DFT results

MgCdSTe (#119) (4 GPa) was studied in DFT-r2SCAN, where its ΔV/V0 equals -5.441 %. C6H4F4Br2N2 (#2) was studied in HSE06+D3, where its calculated Eg equals 4.8 eV. Within DFT (LDA), an isolated sheet of Ge2SSe is found to have a CBM depth below vacuum of 3.5 eV. Ni4CoFe (#12) was studied in MACE-MPA-0 (machine-learned potential), where its K0 equals 198 GPa. Within evGW@r2SCAN, MgC2 (#136) (-0.75% (110) biaxial strain) is found to have a calculated minimum direct band gap of 5.527 eV. Within DFT-PBEsol, Ga2Cu2ZrHf (#187) (uniaxial [0001] strain of -1%) is found to have an average volume per atom of 16 Å3/atom. Within PET-OMat-S (machine-learned potential), MoPbF6 (#225) is found to have a K0 of 48 GPa. Within DFT (LDA), TiSe2 (#62) (remark: doubtful: it includes the strain energy of another functional's geometry) is found to have a formation energy per atom of -1.1 eV atom⁻¹. Within DFT-r2SCAN, NiPt2Si3 (#160) (-3% (11-20) biaxial strain) is found to have an average volume per atom of 15 Å3/atom. Within DFT (LDA), C2H5F6N2Bi (#14) (at the lattice parameters of C2H5F6N2Sb) is found to have an electron effective mass m* of 1.83 m₀. Within DFT-r2SCAN, Mg3Cd2Te5 (#119) is found to have an average volume per atom of 34 Å3/atom. LiN3 (#166) ([0001], [1-100] shear strain component = +1.12%) was studied in DFT-PBEsol (remark: without LO-TO splitting), where its highest phonon wavenumber at q = 0 (without LO–TO splitting) equals 2277 cm⁻¹. When unstrained LiN3 (C2/m) is measured, the highest zone-centre phonon is 2092 cm⁻¹ (infrared-active asymmetric azide stretch).